Computed values

CaPdF6 (Fm-3m, #225), +3% biaxial strain in the (111) plane; PET-OMat-S (machine-learned potential); volume 18.6 Å³/atom; vs measured: unstrained CaPdF6 (R-3): volume = 14.18 Å³/atom (diffraction)
In5AlN3P3 (P3m1, #156), +5.4% shear strain between [0001] and [1-100]; HSE12s; calculated energy band gap 0.00 eV
WPtNi (I4mm); HSE06 hybrid DFT; volume 13.7 Å³/atom
AuCu7 (Fm-3m, #225); GFN1-xTB (tight binding); lowest zone-center optical phonon frequency (negative if imaginary) 63.99 cm-1